## NaCaLaF6 in #143
HISS results
remark: without LO-TO splitting
maximum zone-center phonon frequency (no LO-TO splitting): 412 cm-1

## wurtzite boron phosphide in #186
SOGGA11 results
remark: without LO-TO splitting
maximum zone-center phonon frequency (no LO-TO splitting): 800 cm-1
measured: BP (zinc blende, F-43m): highest zone-centre phonon = 794 cm⁻¹ (300 K, Raman scattering)

## Ca3SiO in Imma, +1% biaxial strain in the (001) plane
PBEsol results
remark: without LO-TO splitting
maximum zone-center phonon frequency (no LO-TO splitting): 383 cm-1

## In6P4SbAs in #8, +3% biaxial strain in the (010) plane, other dimensions held
PBEsol results
remark: without LO-TO splitting
maximum zone-center phonon frequency (no LO-TO splitting): 293 cm-1